First-principles data

We ran PBE+D3(BJ) on Nb2Mo2O11 (space group R-3m) (remark: doubtful) and found that its hole mass (harmonic mean over directions) is 2.362 m_e.
We ran GFN1-xTB (tight binding) on Bi2Te (space group P-3m1) (-0.75% biaxial strain in the (0001) plane) and found that its energy relative to the unstrained cell is 0.204 meV/atom and its mean in-plane stress, positive in tension is -0.342 GPa.
We ran PW91 on hexagonal ordered Ge$_{0.5}$Sn$_{0.5}$O$_2$ (space group P$\bar{6}$m2, No. 187) and found that its volume is 26.1 Å³ per atom.
When alpha-tin(II) selenide is calculated with DFT-HSE06, the computed band gap is 1.07 eV. In experiments on it, the band gap is 0.9 eV (orthorhombic GeS type).
We ran SevenNet-l3i5 (machine-learned potential) on monoclinic GaIn$_2$PAs$_2$ (space group Cm, No. 8) and found that its shear modulus (Hill average) is 29.60 GPa and its Young's modulus (Hill average) is 75.24 GPa.
When orthorhombic GaAgCoSb (space group Pmn2$_1$, No. 31) is calculated with DFT-PBE, the density of states within about 0.2 eV of the Fermi level is 0.607 states/eV per atom.
When monoclinic AlLaSi$_2$O$_7$ (space group C2, No. 5) is calculated with DFT-PBEsol (remark: doubtful), the hole mass (harmonic mean over directions) is 1.630 m_e.
When Sc2In (space group P63/mmc) (-0.5% biaxial strain in the (11-20) plane) is calculated with DFT-PBEsol, the density of states within about 0.2 eV of the Fermi level is 1.342 states/eV per atom, the energy relative to the unstrained cell is 0.469 meV/atom and the mean in-plane stress, positive in tension is -0.688 GPa.
When tetragonal W$_2$B (tungsten hemiboride) (space group I4/mcm, No. 140) ((001)-plane biaxial strain: -3%) is calculated with PET-OMat-S (machine-learned potential), the volume is 12.1 Å³ per atom. In experiments on unstrained W2B (I4/mcm), the volume is 12.26 Å³/atom (diffraction).
When hexagonal ordered Mo$_{0.5}$W$_{0.5}$S$_2$ (space group P$\bar{6}$m2, No. 187) is calculated with DFT (LDA) (remark: without LO-TO splitting), the top optical phonon is 473 cm⁻¹.
We ran PET-OMAD-S (machine-learned potential) on monoclinic Sc$_3$BiN$_4$ (space group C2/m, No. 12) and found that its bulk modulus is 169 GPa.
When HgF2 (space group Fm-3m) is calculated with GW (G₀W₀@PBE), the computed band gap is 2.51 eV.
When cubic AgLiO (space group F$\bar{4}$3m, No. 216) is calculated with SevenNet-0 (machine-learned potential), the energy of formation is -0.66 eV per atom.
When rhombohedral Ti$_2$CN (space group R$\bar{3}$m, No. 166) (+1.5% strain applied along the [1$\bar{1}$00] axis) is calculated with DFT-PBE, the density of states within about 0.2 eV of the Fermi level is 0.342 states/eV per atom, the mean Fermi velocity is 5.819 10⁵ m/s, the energy relative to the unstrained cell is 2.866 meV/atom and the uniaxial stress, positive in tension is 6.695 GPa.
When tetragonal Li$_2$K$_2$OI$_2$ (space group I4/mmm, No. 139) is calculated with DFT-PBEsol, the mean electron mass is 0.34 electron masses.
We ran MACE-MPA-0+D3(BJ) (machine-learned potential) on zinc-blende cadmium(II) sulfide and found that its volume is 25.3 Å³ per atom. Experimentally, it has a volume of 24.81 Å³/atom (diffraction).